Formula & Symmetry & System & lab value & Method & Remark & Result \\
\hline
zinc-blende GaP & F-43m & (110) surface, 5.8 Å film & ionisation energy 5.95 eV ((110) face) & HSE06@PBE & - & VBM depth below vacuum 5.85 eV \\
SnGeSb2Te5 & Cm & neutral Te interstitial, 36-atom cell, from the pure elements & - & r²SCAN & doubtful: it includes the strain energy of another functional's geometry & formation energy E$_f$ 1.22 eV \\
Bi$_3$Y$_4$Sb & Pm$\bar{3}$m & $\mathrm{Bi_{Sb}}$[0] center, 32-atom cell, from the pure elements & - & r²SCAN & - & formation energy E$_f$ 0.51 eV \\
orthorhombic tridymite (SiO2) & C2221 & - & SiO2 (amorphous, fused silica): band gap 9.0 eV (298 K) & HSE06@PBE & - & calculated widest band gap in the vicinity of the Fermi level 7.412 eV; calculated highest occupied to lowest unoccupied eigenvalue gap 7.412 eV \\
W$_2$VSi$_6$ & C2/m & (010) facet, 9.0 Å film & - & GGA-PBE & - & work function 4.28 eV \\
rocksalt PbSe & Fm$\bar{3}$m & (001) facet, 6.2 Å film & PbSe (Fm-3m): electron affinity 4.2 eV & optB88-vdW & - & E$_{vac}$ − E$_{CBM}$ 3.29 eV \\
NiCo$_2$Si$_6$ & Immm & (100) facet, 5.7 Å film & - & MACE-MPA-0 (machine-learned potential) & - & surface energy per unit area 1.48 J/m² \\
SnO & Pmn2$_1$ & - & - & PBE+D3(BJ) & - & direction-averaged hole mass m$_h$ (harmonic mean) 0.854 m_0 \\
In$_2$CO & P3m1 & (11$\bar{2}$0) facet, 5.6 Å film & - & r²SCAN & - & surface energy per unit area 1.13 J/m² \\
Al$_2$PAs & R3m & $\mathrm{P_{i}}$[0] center, under +1.2% of biaxial strain in the (0001) plane ({111} on the underlying cubic axes), 28-atom cell & - & r²SCAN & - & calculated widest band gap in the vicinity of the Fermi level 0.760 eV; calculated highest occupied to lowest unoccupied eigenvalue gap 0.295 eV \\
Sn$_3$S$_5$Se & Cm & - & - & PBEsol+D3(BJ) & doubtful & effective mass of electrons 0.36 m_0 \\
Al$_4$InSb$_5$ & R3m & - & - & PET-OMat-S (machine-learned potential) & - & volume 31.4 Å3/atom \\
LiNaCl$_2$ & P4/mmm & (110) facet, 13.4 Å film & - & GGA-PBEsol & - & VBM depth below vacuum 6.70 eV \\
AlSb & Cmc2$_1$ & $\mathrm{Sb_{i}}$[0] center, under +0.5% of biaxial strain in the (11-20) plane, 32-atom cell & - & LDA & doubtful & total magnetization of the cell 0.000 μ_B; maximum local spin moment 0.000 μ_B \\
rock-salt NaCl & Fm-3m & (110) surface, 7.9 Å film & NaCl (Fm-3m): surface energy 0.3 J/m² (in air, splitting) & r2SCAN+D3(BJ) & doubtful: it includes the strain energy of another functional's geometry & surface energy per unit area 0.49 J/m² \\
beta-SbO$_2$ & - & (001) facet, 9.2 Å film & - & SevenNet-l3i5 (machine-learned potential) & - & surface energy per unit area 0.92 J/m² \\
HfMoAs4 & Cm & Sb substituting for As (next to 3 As, 2 Hf and 3 Mo), 1 in 24 & - & PW91 & - & calculated highest occupied to lowest unoccupied eigenvalue gap 0.071 eV \\
chromatite (CrCaO$_4$) & - & $\mathrm{Cr_{Ca}}$[0] center, 36-atom cell & - & GGA-PBE & doubtful & maximum local spin moment 2.568 μ_B \\
Y2O2Te & I4/mmm & (100) surface, 3.9 Å film & - & r²SCAN & - & VBM depth below vacuum 4.65 eV \\
zincblende SnC & - & - & - & GGA-PBEsol & - & unit cell dimension a 5.033 Å \\
VRh2Sn & I4/mmm & (100) surface, 8.0 Å film & - & r²SCAN & - & total magnetic moment per atom 0.42 μ_B/atom \\
Pt$_7$Ir & Cmmm & $\mathrm{Vac_{Pt}}$[0] center (site 2 of 3), 32-atom cell, Pt-rich & - & r²SCAN & doubtful: it includes the strain energy of another functional's geometry & formation energy E$_f$ 0.54 eV \\
Ni$_4$GeSi$_3$ & Pm & - & - & optB88-vdW & - & electronic DOS in a window of about ±0.4 eV centered on the Fermi energy 0.302 states/eV per atom \\
Ga$_2$AlIn$_3$S$_3$Se$_3$ & Cm & sheet, 1 layer & - & PET-MAD-S 1.6+D3(BJ) (machine-learned potential) & - & cleavage energy E$_{cl}$ 0.32 J/m² \\
Al$_6$PAs$_2$Sb$_3$ & Pm & - & - & GGA-PBE & - & effective mass of electrons 0.20 m_0 \\
MoW & Cmmm & (010) facet, 9.0 Å film & - & GGA-PBEsol & doubtful: it includes the strain energy of another functional's geometry & surface energy per unit area 3.49 J/m² \\
3R-WS2 & R3m & sheet, 2 layers & - & LDA & doubtful & E$_{vac}$ − E$_{CBM}$ 3.93 eV \\
GeSi7 & P3m1 & neutral Si vacancy (site 3 of 7), 32-atom cell, Ge-rich & - & GGA-PBEsol & doubtful: the cell, or its vacuum, may be too small for this result & formation energy E$_f$ 2.62 eV \\
Ga$_2$AsBi & R3m & - & - & GGA-PBEsol & - & electronic DOS in a window of about ±0.2 eV centered on the Fermi energy 0.107 states/eV per atom \\
Ni$_2$B & I4/mcm & $\mathrm{B_{Ni}}$[0] center, 24-atom cell, B-rich & - & GGA-PBE & doubtful: it includes the strain energy of another functional's geometry & formation energy E$_f$ 1.00 eV \\
NiFeV$_6$ & Pm$\bar{3}$ & $\mathrm{Mn_{Fe}}$ center, 1 in 4 & - & GGA-PBE & - & unit cell dimension a 4.660 Å; average nearest-neighbor distance at the 12-coordinate dopant site 2.599 Å; change in average atomic volume 0.178 % \\
willemite-II Si$_3$N$_4$ & - & $\mathrm{N_{i}}$[0] center, 28-atom cell & - & GGA-PBEsol & - & largest host-atom relaxation distance 0.915 Å \\